1T-ZrSe2 (space group P-3m1) by SevenNet-0 (machine-learned potential) (remark: doubtful: it includes the strain energy of another functional's geometry) -> formation energy -1.32 eV/atom
MoCo2Al (space group Fm-3m), uniaxial [001] strain of -3% by LDA -> volume 11.9 Å³/atom
Al2B2Sb3P (space group P-6m2) by LDA -> density of states within about 0.2 eV of the Fermi level 0.402 states/eV per atom
VNbSe4 (space group Cmmm), +2% biaxial strain in the (001) plane by GGA-PBEsol -> longest distance from V to its first shell of neighbours 2.536 Å, strain normal to the (001) plane -1.447 %
MgF2 (space group Pa-3), pressure: 5 GPa by GGA-PBEsol -> static dielectric constant 9.9; vs observed: MgF2 (P42/mnm) at ambient pressure: static permittivity 5 (bulk value)
SbVO4 (space group I-4m2) by SevenNet-0 (machine-learned potential) (remark: not the ground state) -> shear modulus (Hill average) 47.32 GPa, Young's modulus (Hill average) 127.3 GPa, elastic constant C11 281.6 GPa, elastic constant C12 77.20 GPa, elastic constant C13 97.73 GPa, elastic constant C33 160.9 GPa
Fe5Co2PdNi2 (space group P4/mmm), uniaxial [001] strain of +0.75% by GGA-PBE -> calculated band gap 0.00 eV
layered LiCoO2 (space group R-3m) by MACE-MPA-0+D3(BJ) (machine-learned potential) -> bulk modulus 174 GPa; vs observed: bulk modulus 149 GPa
Sr2RuSnO6 (space group P4/mbm) by GGA-PBE -> net magnetic moment 0.20 μB/atom
dolomite-type MgB2SnO6 by GGA-PBE -> volume 9.9 Å³/atom; vs observed: volume 9.55 Å³/atom (diffraction)
Ba2Ca2Fe2Al3 (space group P63/mmc) by GGA-PBE -> formation energy 0.08 eV/atom
cubic SrTiO3 (space group Pm-3m), pressure: 6 GPa by revPBE -> mean electron effective mass 0.58 m_e; vs observed: SrTiO3 (Pm-3m): electron mass 1.5 mₑ (a cyclotron mass, at a low temperature, by quantum oscillations, on electron-doped single crystals)
Cd4S2SeTe (space group Cm), -3% isotropic strain within the (001) plane by MS2 -> volume 27.6 Å³/atom
wurtzite CdS (space group P63mc), +2% strain along the [11-20] axis, no transverse cell relaxation by PET-MAD-S 1.6 (machine-learned potential) -> energy relative to the unstrained cell 2.559 meV/atom, uniaxial stress, positive in tension 1.638 GPa
TiNbN2 (space group P4/mmm), +1.5% biaxial (001) strain at constant perpendicular cell length by PET-MAD-S 1.6 (machine-learned potential) -> energy relative to the unstrained cell 9.011 meV/atom, mean in-plane stress, positive in tension 9.020 GPa
BaSi (space group Cmcm) by r²SCAN -> lowest optical phonon at the zone centre (negative if imaginary) 76.13 cm⁻¹
Ir2Ni2SiGe (space group P3m1) by PET-OMat-S (machine-learned potential) -> elastic constant C11 273.6 GPa, elastic constant C12 239.8 GPa, elastic constant C13 165.9 GPa, elastic constant C33 230.3 GPa, elastic constant C44 11.63 GPa
FeO (space group Fm-3m) by r²SCAN -> density of states within about 0.2 eV of the Fermi level 0.588 states/eV per atom, mean Fermi velocity 3.315 10⁵ m/s, spin polarisation near the Fermi level -99.97 %, largest spin moment on one atom 3.676 μB; vs observed: ordered moment 4.03 μB (for Fe, for the composition Fe₀.₉₉O, at 8 K, by neutron diffraction, on a powder)
Ta4GeC3 (space group P-43m), uniaxial [001] strain of +0.5% by LDA (remark: without LO-TO splitting) -> highest zone-center phonon frequency 699 cm-1
Mg3CdZn2O6 (space group P3m1) by GGA-PBE -> bulk modulus 113 GPa
HfSnTe4 (space group I-4), +2.4% biaxial strain in the (001) plane, other dimensions held by optB88-vdW -> hole mass (harmonic mean over directions) 0.572 m_e
HfZrSi2O8 (space group C2/m) by WC (remark: doubtful: it includes the strain energy of another functional's geometry) -> formation energy -3.08 eV/atom
CuScO2 (space group P63/mmc), lattice parameters set to CuGaO2 values by MACE-MPA-0 (machine-learned potential) (remark: without LO-TO splitting) -> highest zone-center phonon frequency 801 cm-1
Ge9Si7 (space group Pm) by GGA-PBEsol -> lattice constant a 6.803 Å, lattice constant b 3.937 Å, lattice constant c 12.90 Å, density 4.086 g/cm³, mean distance to the nearest neighbour 2.390 Å, β of the conventional cell 90.02 °
WMoSe4, 2D form, both in-plane lattice constants changed by +3% by PBE0@PBE -> ionization energy 5.87 eV
Al3Sb2As (space group I-4m2) by GGA-PBE -> hole mass (harmonic mean over directions) 0.172 m_e, shear modulus (Hill average) 31.66 GPa, Young's modulus (Hill average) 79.50 GPa, elastic constant C11 102.7 GPa, elastic constant C12 21.31 GPa
Li2TaNbO6 (space group R-3) by SevenNet-l3i5 (machine-learned potential) -> lowest optical phonon at the zone centre (negative if imaginary) -99.74 cm⁻¹
Sr2ZrRuO6 (space group I4/m), +4.5% biaxial strain in the (001) plane, other dimensions held by r²SCAN -> density of states within about 0.2 eV of the Fermi level 0.253 states/eV per atom, spin polarisation near the Fermi level -100 %, largest spin moment on one atom 1.482 μB, energy relative to the unstrained cell 55.59 meV/atom, mean in-plane stress, positive in tension 13.69 GPa
AlYO3 (space group P3m1), -1% isotropic strain within the (0001) plane by GGA-PBEsol -> volume 11.8 Å³/atom; vs observed: unstrained AlYO3 (P63/mmc): volume 12.34 Å³/atom (diffraction)
MgBa2TeO6 (space group Fm-3m) by GGA-PBEsol -> formation energy -2.38 eV/atom
Pt3Ag (space group Cmmm) by GGA-PBEsol -> lattice constant a 5.561 Å, lattice constant b 7.991 Å, lattice constant c 2.748 Å, density 18.85 g/cm³, mean distance to the nearest neighbour 2.748 Å
TaS2, 2D form, both in-plane lattice constants changed by +0.75% by GGA-PBEsol (remark: without LO-TO splitting) -> highest zone-center phonon frequency 372 cm-1